Simulation summary

L10 NiFe in No. 123, -0.5% biaxial strain in the (001) plane | WC | magnetic moment: 1.62 μB per atom; vs observed: unstrained Fe0.5Ni0.5 (alloy, Fm-3m): saturation moment per atom = 1.65 μB (magnetisation)
Ti3C2Cr in P63/mmc | PBE | magnetic moment: 0.33 μB per atom
RhP4 in Immm | LDA (remark: without LO-TO splitting) | highest zone-center phonon: 297 cm⁻¹
PbI2, sheet | HSE06 | calculated band gap: 3.28 eV
intermetallic MnCoPd₃Pt₃ in No. 25, +6.75% shear strain between [010] and [100] | LDA | magnetic moment: 0.93 μB per atom
Ag2Ni3Sn2 in C2/m, -2.4% biaxial strain in the (001) plane | PBEsol | volume: 16.4 Å³ per atom
BAlP₂ in No. 156 | PBE | shear modulus (Hill average): 71.39 GPa | Young's modulus (Hill average): 173.9 GPa | elastic constant C11: 193.0 GPa | elastic constant C12: 45.46 GPa | elastic constant C13: 42.52 GPa
Ga₄Al₂PAs₅ in No. 156 | MACE-MPA-0 (machine-learned potential) | elastic constant C44: 29.47 GPa | Poisson's ratio (Hill average): 0.299 | Vickers hardness (empirical estimate): 5.350 GPa | longitudinal speed of sound in a polycrystal: 5.295 km/s | transverse speed of sound in a polycrystal: 2.834 km/s | elastic Debye temperature: 330.6 K
Li₁₄Mn₂O₉ (lithium manganese oxide) in No. 147 | r2SCAN | magnetic moment: 0.40 μB per atom
epsilon-Fe, +1.5% uniaxial strain along [11-20] | EAM (force field) (remark: without LO-TO splitting) | highest zone-center phonon: 240 cm⁻¹
ordered Mo₀.₈₇₅W₀.₁₂₅ in No. 229, -3% uniaxial strain along [001], other dimensions held | PBEsol | mean distance to the nearest neighbour: 2.687 Å | shortest distance from Mo to its first shell of neighbours: 2.687 Å | longest distance from Mo to its first shell of neighbours: 2.687 Å
ordered In₀.₅Ga₁.₅O₃ in No. 148, R-3 order with 12% unlike pairs | revPBE+D3(BJ) (remark: doubtful: it includes the strain energy of another functional's geometry) | energy relative to the R3 order: 3.212 meV/atom
Cd₂HgSeTe₂ in No. 119 | TASK | electron effective mass: 0.09 electron masses
Ti₃VO₆ (titanium vanadium oxide) in No. 6, +2% uniaxial strain along [010], other dimensions held | PBEsol | magnetic moment: 0.02 μB per atom
MoTe₂ (molybdenum telluride), isolated sheet, +1% biaxial strain in its plane | PBE (remark: without LO-TO splitting) | highest zone-center phonon: 282 cm⁻¹
CdZnSSe in P3m1, at 6 GPa | LDA | lowest optical phonon at the zone centre (negative if imaginary): 29.72 cm⁻¹